Calculated properties

At the HSE06 hybrid DFT level, a two-dimensional (2D) nanosheet of GeO3Ti shows a calculated band gap of 2.81 eV.

At the DFT (PBE) level, tetragonal F7K2Mn2Rb (#139) (remark: not the ground state; without LO-TO splitting) shows a highest zone-center phonon frequency of 381 cm⁻¹.

According to PBE+D3, trigonal CeCu2LaSn2 (#164) has a net magnetic moment of 0.15 μB per atom.

According to DFT (PBE), trigonal Ba2O3Sr (#164) (under an applied pressure of 1 GPa) has a static dielectric constant of 38.7.

According to r2SCAN meta-GGA, In3AlSb4 (Cm) (+3% biaxial strain in the (010) plane, other dimensions held) has a calculated band gap of 0.00 eV.

At the SevenNet-0 (machine-learned potential) level, monoclinic FeKSe2 (#15) ((001) biaxial strain, ε = -1.5%) shows an energy relative to the unstrained cell of 1.004 meV/atom and a mean in-plane stress, positive in tension of -0.377 GPa.

At the GFN1-xTB (tight binding) level, Ge3Si (P2/m) shows a volume of 23.7 Å³ per atom.

According to DFT (PBE), anatase titanium(IV) oxide (under an applied pressure of 4 GPa) has a volume of 11.4 Å³ per atom. In experiments on TiO2 (I41/amd) at ambient pressure, the volume is 11.17 Å³/atom (diffraction).

According to DFT (PBE), tetragonal Cu3NiTi2W2 (#107) has a density of 10.54 g/cm³, a mean distance to the nearest neighbour of 2.580 Å, a lattice constant a of 4.444 Å, a lattice constant c of 11.37 Å and a mean distance from the Ni site to its 14 nearest neighbours of 2.784 Å.

At the PET-MAD-S 1.6 (machine-learned potential) level, tetragonal Br2CsIPb (#123) shows a volume of 44.8 Å³ per atom.

According to DFT (PBEsol), tetragonal CrLi2Te2 (#115) has a density of states within about 0.2 eV of the Fermi level of 0.394 states/eV per atom, a spin polarisation near the Fermi level of 100 % and a largest spin moment on one atom of 4.214 μB.

At the MACE-MPA-0+D3(BJ) (machine-learned potential) level, rhombohedral Ga3O6Sc (#148) (ordered R-3 structure with 50% unlike-atom pairs) shows a shear modulus (Hill average) of 79.27 GPa, a Young's modulus (Hill average) of 209.4 GPa, a highest zone-centre vibration of the computed cell of 673.9 cm⁻¹, an energy relative to the R3 order of 2.993 meV/atom, a Poisson's ratio (Hill average) of 0.321 and a longitudinal speed of sound in a polycrystal of 7.294 km/s.

At the DFT-LDA level, hexagonal tantalum(IV) carbide (#187) (lattice parameters set to TaN values) shows a density of states within about 0.2 eV of the Fermi level of 0.685 states/eV per atom and a mean Fermi velocity of 4.309 10⁵ m/s.

According to DFT (PBE), tetragonal lead(II) titanate ((110) biaxial strain, ε = -2.4%) has a volume of 13.5 Å³ per atom. Measurements on unstrained PbTiO3 (P4mm) find a volume of 12.68 Å³/atom (298 K, diffraction).

According to r2SCAN+D4, wurtzite AlN (P63mc) (at 3 GPa) has a calculated band gap of 5.07 eV. In the lab, AlN (P63mc) at ambient pressure shows a band gap of 6.1 eV (direct).

At the DFT (PBEsol) level, MgCdSSe (R3m) (+0.75% uniaxial strain along [11-20]) shows a lattice constant c of 20.24 Å, a density of 4.047 g/cm³, a mean distance to the nearest neighbour of 2.494 Å, a shortest distance from S to its first shell of neighbours of 2.440 Å, a longest distance from S to its first shell of neighbours of 2.545 Å and a mean transverse strain of -0.275 %.

According to DFT (PBEsol), rhombohedral CoFe8Mn3 (#155) (-1.5% axial strain in the [1-100] direction) has a volume of 9.8 Å³ per atom.

At the MACE-MPA-0 (machine-learned potential) level, rhombohedral BSi2V (#160) (under an applied pressure of 8 GPa) shows a volume of 11.3 Å³ per atom.

At the PBE+D3(BJ) level, orthorhombic Mo3S8V (#44) shows a density of 4.854 g/cm³, a mean distance to the nearest neighbour of 2.374 Å, a lattice constant a of 3.147 Å, a lattice constant b of 23.72 Å, a lattice constant c of 5.455 Å and a mean distance from the V site to its 6 nearest neighbours of 2.343 Å.

According to MACE-MPA-0 (machine-learned potential), cubic ordered Ba0.75Sr0.25Te (#221) (+2% axial strain in the [110] direction) has an energy relative to the unstrained cell of 2.120 meV/atom and a uniaxial stress, positive in tension of 0.794 GPa.

At the DFT (PBEsol) level, a two-dimensional (2D) nanosheet of boron nitride shows a lattice constant a of 2.504 Å, a mean distance to the nearest neighbour of 1.445 Å and a height between the outermost atoms of 0.000 Å.

At the DFT (PBE) level, HfTiGe2Si2 (F222) (-0.8% biaxial strain in the (010) plane) shows a longest distance from Ti to its first shell of neighbours of 2.946 Å and a strain normal to the (010) plane of 0.234 %.

At the r2SCAN meta-GGA level, orthorhombic AlMo (#65) (lattice parameters set to TiMo values) (remark: doubtful) shows a density of states within about 0.2 eV of the Fermi level of 0.617 states/eV per atom.

According to DFT-LDA, orthorhombic ordered Ba0.5Sr0.5ZrO3 (#38) ((001) biaxial strain, ε = -0.5%) has an energy relative to the unstrained cell of 0.771 meV/atom and a mean in-plane stress, positive in tension of -1.637 GPa.

At the DFT (PBEsol) level, monoclinic BrPbS2Sb (#12) shows a hole mass (harmonic mean over directions) of 0.738 m_e, a shear modulus (Hill average) of 15.73 GPa, a Young's modulus (Hill average) of 40.59 GPa, a Poisson's ratio (Hill average) of 0.290 and a longitudinal speed of sound in a polycrystal of 3.056 km/s.

At the r2SCAN meta-GGA level, 2H-carborundum (#186) shows a mean electronic relative permittivity of 6.587, a long-wavelength refractive index (mean over directions) of 2.567 and a birefringence (extraordinary less ordinary index) of 0.066. As measured, it has an electronic permittivity of 6.51 (2H, in the basal plane) and a refractive index of 2.6686 (2H, at 500 nm). As measured, SiC (6-layer polytype, P63mc) has a size of the birefringence of 0.043 (at 589 nm, Thibault's sodium-light value).

According to PET-OMat-S+D3(BJ) (machine-learned potential), triclinic ordered Sc0.2Ga0.4Al0.4N (#1) has a formation energy of -1.01 eV per atom.

According to DFT (PBE), rhombohedral ordered Sn0.5Ge2.5N4 (#166) has a formation energy of 0.15 eV per atom.

According to DFT (PBE), cubic ordered SnSe0.75S0.25 (#221) ((111)-plane biaxial strain: +3.6%, cell clamped out of plane) has a mean in-plane stress, positive in tension of 3.413 GPa.

According to DFT (PBEsol), tetragonal Al2RhRu (#123) has a lowest optical phonon at the zone centre (negative if imaginary) of 146.4 cm⁻¹.

At the MACE-MPA-0 (machine-learned potential) level, diamond (carbon) (-3% axial strain in the [001] direction) shows a lowest optical phonon at the zone centre (negative if imaginary) of 1172 cm⁻¹.

According to PET-OMat-S (machine-learned potential), CoPdNi2 (R3m) has a lowest optical phonon at the zone centre (negative if imaginary) of 82.30 cm⁻¹.